Task: estimate the PBEsol result for the (11-20) surface of Au5CuSn6 in P-31m (t_film = 3.7 Å).
Answer: density of states within about 0.2 eV of the Fermi energy 0.467 states/eV per atom

Measurements on MgMoO4 (C2/m) find an optical gap of 4.97 eV (the energy at which the edge's Urbach tails converge, from 100 to 500 K, by optical absorption, on a single crystal).
Task: estimate the r2SCAN result for a neutral interstitial copper atom in MgMoO4 in Cmcm (36-site supercell).
Answer: calculated max. energy gap near EF 1.470 eV and calculated HOMO-LUMO gap 0.435 eV

Task: estimate the r2SCAN result for the (100) surface of SrInAlTe4 in P4/nbm (t_film = 8.2 Å).
Answer: calculated direct gap Eg,dir 1.898 eV

Q: What does LDA give for the (110) surface of CoNi2Cu in P4/mmm (3.5 Å film)?
A: The net magnetic moment μ is 0.76 μ_B/atom.

In experiments on Sr2CdTeO6 (P21/c), the band gap is 3.8 eV (powder, diffuse reflectance).
Task: estimate the HSEsol result for Sr2CdTeO6 in C2/m.
Answer: calculated E_gap 3.39 eV

Q: What does PBEsol give for the (100) surface of ordered In0.8Ga0.2P in I-4 (t_film = 9.1 Å)?
A: The valence band maximum below the vacuum level is 4.67 eV.

Task: estimate the vdW-DF3-opt2 result for neutral niobium on the tungsten site (site 1 of 2) in NbWS4 in R3m (supercell size: 36 atoms, reference: pure elements) (remark: doubtful: it includes the strain energy of another functional's geometry).
Answer: E_f -0.82 eV

Task: estimate the r2SCAN+SOC result for a rhodium dopant on a niobium site in L10 NbIr (6.25% Rh substitution).
Answer: density of states within about 0.4 eV of the Fermi energy 0.732 states/eV per atom

Task: estimate the HSE06 result for an iridium dopant on a rhodium site in Sc3Rh2In3 in P-62m (1 out of 6).
Answer: density of states within about 0.4 eV of the Fermi energy 0.466 states/eV per atom

Q: What does WC give for CaMgW2O8 in I-4?
A: The calculated E_gap is 3.51 eV.

Task: estimate the r2SCAN result for SrAuP in I-4m2.
Answer: density of states within about 0.2 eV of the Fermi energy 0.151 states/eV per atom

Task: estimate the r2SCAN result for InGa2P3 in C2/m.
Answer: calculated E_gap 0.82 eV

Q: What does r2SCAN+rVV10 give for a gallium dopant on an iron site in YFe2O4 in P2/m (1 out of 8) (remark: doubtful: the moment doesn't fit the electron count, so bands are partly filled on this k-mesh)?
A: The cell spin magnetic moment is 4.853 μB and the maximum site-projected spin moment is 3.702 μB.

Q: What does HSE06 give for the (110) surface of Ti2Ag5 in I4/mmm (t_film = 4.1 Å)?
A: The calculated E_gap is 0.00 eV.

Task: estimate the r2SCAN result for Al3Sc6InGa2N12 in P-1.
Answer: hole eff. mass (directional harmonic avg.) 0.651 m_0 and mixing energy relative to AlSc2InN4 and AlSc2GaN4 in the P2/m structure 7.138 meV per atom

Task: estimate the r2SCAN+SOC result for the (010) surface of Hf2ZrRhAu2Al3 in Amm2 (t_film = 11.6 Å).
Answer: density of states within about 0.2 eV of the Fermi energy 0.494 states/eV per atom

Task: estimate the rSCAN result for beta-PdCu (remark: doubtful: the average over energy may be far from the value at the Fermi level itself, and can even change the other way).
Answer: density of states within about 0.4 eV of the Fermi energy 1.080 states/eV per atom

Q: What does HISS give for Mo2N3 in Cm?
A: The calculated E_gap is 0.00 eV.

Task: estimate the EAM (force field) result for FePt4Pd in P4/mmm (remark: without LO-TO splitting).
Answer: ω_max(Γ) 227 cm⁻¹

Task: estimate the r2SCAN result for neutral gallium on the copper site (next to 8 Cu and 4 Ga) in AuCu5Ga2 in I4/mmm (32-site supercell).
Answer: density of states within about 0.4 eV of the Fermi energy 0.282 states/eV per atom

Q: What does r2SCAN give for Mn4GaAl5 in C2/m?
A: The a-axis length is 13.57 Å, the unit-cell edge length b is 4.028 Å, the lattice parameter c is 6.222 Å, the density is 4.661 g/cm^3, the avg. NN distance rNN is 2.563 Å and the conventional unit-cell parameter β is 117.3 deg.

Measurements on undoped CuInSe2 (chalcopyrite, I-42d) find a band gap of 1.02 eV.
Q: What does HSE06 give for a silver dopant on a copper site in chalcopyrite CuInSe2 (1 out of 10)?
A: The calculated max. energy gap near EF is 0.778 eV and the calculated HOMO-LUMO gap is 0.778 eV.

Task: estimate the r2SCAN+rVV10 result for a nitrogen dopant on a sulfur site (next to 2 Mo and 1 W) in a sheet of WMoS2Se2 (1 out of 12) (remark: doubtful).
Answer: E_vac − E_CBM 4.88 eV

Q: What does r2SCAN give for a lithium dopant on a zinc site in Sr3Cu2Zn2Sb4 in P-3m1 (1 out of 6) (remark: doubtful)?
A: The substitution energy E_sub is -0.89 eV.

Q: What does WC give for the (110) surface of Y3Co2Ni in P4/mmm (t_film = 9.4 Å)?
A: The density of states within about 0.2 eV of the Fermi energy is 0.930 states/eV per atom, the spin polarisation in the vicinity of the Fermi level is -34.02 % and the maximum site-projected spin moment is 0.792 μB.

Q: What does HSE06 give for a bismuth dopant on a palladium site in TaPd in P4/nmm (1 out of 16) (remark: doubtful: it includes the strain energy of another functional's geometry)?
A: The substitution energy E_sub is 2.46 eV.

Q: What does MACE-MPA-0 (machine-learned potential) give for Tl2Cu2GeTe4 in Fmm2 (remark: without LO-TO splitting)?
A: The ω_max(Γ) is 195 cm⁻¹.

Task: estimate the HSE06 result for FeB in P-6m2.
Answer: density of states within about 0.4 eV of the Fermi energy 0.280 states/eV per atom

Q: What does HSE06 give for WTi2SiC4 in Pm?
A: The volume is 12.2 Å^3/atom.

Task: estimate the HISS+SOC result for the (100) surface of ZrSnO4 in I-4m2 (t_film = 7.9 Å).
Answer: calculated direct gap Eg,dir 5.465 eV

Task: estimate the r2SCAN result for a sulfur dopant on an arsenic site (site 2 of 2) in ordered InAs0.75Sb0.25 in P-4m2 (1 out of 12).
Answer: a-axis length 4.445 Å, lattice parameter c 12.26 Å, average of the 4 shortest interatomic distances from the doping site 2.696 Å and volume change per atom 0.170 %

Q: What does AM05 give for a neutral hafnium vacancy defect in Hf2Pt2AlSb in Fdd2 (24-site supercell)?
A: The maximum site-projected spin moment is 0.001 μB.